First-principles data

HSE06 run on WRhNi2 in I4/mmm, -1.5% biaxial strain in the (100) plane, other dimensions held finished: calculated energy band gap = 0.00 eV
DD-RSH-CAM run on Sr2PbO4 in I4/mmm, on the lattice of Sr2SnO4 finished: calculated energy band gap = 3.75 eV; vs observed: unstrained Sr2PbO4 (orthorhombic Pbam): band gap 1.75 eV (powder, 300 K, UV-Vis diffuse reflectance)
HSEsol run on HfTa in Pm-3m, -0.75% biaxial strain in the (001) plane finished: calculated energy band gap = 0.00 eV
HSE06 run on CdSiS in P3m1 finished: calculated energy band gap = 0.63 eV
GW (G0W0@HSE06) run on SnBiSe3 in R-3 finished: calculated energy band gap = 0.82 eV
r2SCAN run on PdAl2Br4Cl2 in I4/mmm, on the lattice of PdTl2Br4Cl2 (remark: doubtful: so small a gap may close between the k-points) finished: calculated energy band gap = 0.04 eV
r2SCAN run on PbGe3Si14C2 in Pm, -2% biaxial strain in the (100) plane finished: calculated energy band gap = 0.00 eV
r2SCAN run on Ti2NbTe4 in C2/m, +0.75% biaxial strain in the (001) plane finished: calculated energy band gap = 0.00 eV
v2-sregTM run on MnPd4CuGa2 in P4/mmm, at 1.5 GPa finished: calculated energy band gap = 0.00 eV
HSE06 run on ZnSe in P63mc, on the lattice of ZnS finished: calculated energy band gap = 3.03 eV; vs observed: unstrained ZnSe (F-43m): band gap 2.8 eV (bulk)
BLYP run on TaMoRuRh5 in Pmm2, on the lattice of TaMoRuCo5 finished: calculated energy band gap = 0.00 eV
HSE06+D3(BJ) run on Ga4TeSeS2, sheet, -1.5% uniaxial strain along a shortest lattice vector finished: calculated energy band gap = 2.27 eV
RS-DDH run on CO2-III, at 2 GPa finished: calculated energy band gap = 11.36 eV
vdW-DF-cx run on LaAg5Se4 in C2/m, +1.6% biaxial strain in the (100) plane finished: calculated energy band gap = 0.00 eV
r2SCAN run on BaAs3 in P21/c finished: calculated energy band gap = 1.26 eV
LDA run on Ti5Co6Cu in Immm finished: calculated energy band gap = 0.00 eV
HSE06 run on ScAg3As2O8 in C2/m, +0.8% biaxial strain in the (100) plane finished: calculated energy band gap = 2.69 eV
evGW@r²SCAN run on cubic K2TeBr6 in Fm-3m, -1% uniaxial strain along [001] finished: calculated energy band gap = 3.74 eV; vs observed: unstrained K2TeBr6 (P21/c): optical gap 2.17 eV (optical)
BEEF-vdW run on B3AsSb2 in Cm (remark: doubtful: it relaxed to a cell whose proportions differ from the given one's by over 8%) finished: calculated energy band gap = 0.00 eV
rev-vdW-DF2 run on MoO3 in Cmcm, -1% uniaxial strain along [010] (remark: doubtful: the gap is so narrow that the bands may be crossed or inverted) finished: calculated energy band gap = 0.06 eV; vs observed: unstrained MoO3 (orthorhombic layered, Pnma): band gap 3.0 eV
HSE06 run on WV2O6 in C2, no spin finished: calculated energy band gap = 0.00 eV
PBEsol run on Y3GaO6 in Cmc21, +2% biaxial strain in the (001) plane finished: calculated energy band gap = 3.48 eV; vs observed: unstrained Y3GaO6 (Cmc21): band gap 5.49 eV (powder, UV-visible absorption)
AM05 run on delta-Al3Ni2, +2.25% shear strain between [1-100] and [0001] finished: calculated energy band gap = 0.00 eV
r²SCAN+rVV10 run on C22F14 in C2/m finished: calculated energy band gap = 2.31 eV; vs observed: C22F14 (P21/c): optical gap 1.78 eV (film, spectroscopic ellipsometry)
PBEsol run on AgGaO2 in Pna21, +1% biaxial strain in the (100) plane, other dimensions held finished: calculated energy band gap = 0.21 eV; vs observed: unstrained AgGaO2 (β, cristobalite structure, Pna21): band gap 2.18 eV
DD-PBE0 run on Lu3O4Br in P4/mmm finished: calculated energy band gap = 2.75 eV
HSE06 run on CuGaTeS in Cc, +1% biaxial strain in the (001) plane finished: calculated energy band gap = 1.66 eV
HSE06 run on LiN3 in R-3m, +3.38% shear strain between [0001] and [1-100] finished: calculated energy band gap = 4.72 eV
HISS+SOC run on NbV2Ge in Ama2 finished: calculated energy band gap = 0.00 eV
PBE0 run on Cd3BeS2Te2 in Pmm2 finished: calculated energy band gap = 2.25 eV
PBEsol+SOC run on C15 TaV2 in Fd-3m finished: calculated energy band gap = 0.00 eV; vs observed: band gap 0 eV (C-15, a metal, no gap)
PBEsol run on Y3InS6 in Cmc21, on the lattice of Bi3InS6 finished: calculated energy band gap = 2.10 eV